First-principles data

Compound; Symmetry; Case; Functional; Result; experiment
LaTa2Ir2; I4/mmm; -; r2SCAN meta-GGA; "D(E) averaged from about 0.2 eV below to about 0.2 eV above EF 0.624 states/eV per atom; ħω_p (directional average) 4.501 eV; Drude plasma frequency for light polarized in the basal plane 4.902 eV; Drude plasma frequency for light polarized along c 3.567 eV; mean ρ0 × λ over crystal directions 12.76 10⁻¹⁶ Ω m²; basal-plane ρλ 10.80 10⁻¹⁶ Ω m²"; -
CsIrS2; P63/mmc, No. 194; -; HSE06 hybrid DFT; calculated bandgap energy 2.25 eV; -
Al5AsSb4; R3m, No. 160; -; MACE-MPA-0 (machine-learned potential); "stiffness matrix element C44 22.85 GPa; ν_VRH 0.299; empirical Vickers hardness estimate 3.879 GPa; longitudinal sound velocity vl (polycrystalline) 4.701 km s⁻¹; shear sound speed (polycrystalline) 2.516 km s⁻¹; ΘD (elastic) 273.8 K"; -
Cd2Zr3O8; C2/m, No. 12; -; r2SCAN+D3(BJ)-ATM; "mean high-frequency relative permittivity 4.153; directionally averaged long-wavelength refractive index 2.038"; -
LaRh2Si2P; I4/mmm, No. 139; -; DFT (PBEsol); formation energy from the elements -0.89 eV/atom; -
AgSbS3; Cmcm, No. 63; -; HSE06 hybrid DFT; calculated bandgap energy 0.28 eV; -
Ti2VCu; P42/mmc, No. 131; using the Ti2VAu cell parameters; DFT (PBEsol); calculated bandgap energy 0.00 eV; -
Li2MgBr4; Cmmm, No. 65; +0.75% shear deformation between [100] and [001]; DFT (PBEsol); "strain energy Es 0.046 meV per atom; τ_shear 0.088 GPa"; -
K3H2Cl; P-3m1, No. 164; -; r2SCAN meta-GGA; electron band mass 0.53 m0; -
B19 TiAu; -; biaxially strained by -2% in the (100) plane; HSE06 hybrid DFT; volume per atom 16.5 A^3/atom; unstrained TiAu (Pm-3m): volume 17.23 Å³/atom (diffraction)
Ge2Ga2Se5; R3m; -; rVV10; formation energy from the elements -0.35 eV/atom; -
CdHgZn2Se4; I-4; -; r2SCAN+SOC; formation energy from the elements -0.68 eV/atom; -
K2CdGeSe4; I-4, No. 82; -; HSE06 hybrid DFT; calculated bandgap energy 2.56 eV; -
ZnSiN2; I-42d; +2.4% biaxial strain in the (001) plane; BEEF-vdW; "strain energy Es 9.442 meV per atom; mean biaxial stress (tension positive) 5.881 GPa"; -
AlIrZn2; I-4m2, No. 119; -; r2SCAN meta-GGA; calculated bandgap energy 0.00 eV; -
CaCdC4N4S4; C2, No. 5; -; HSE06 hybrid DFT; calculated min. direct gap 4.093 eV; -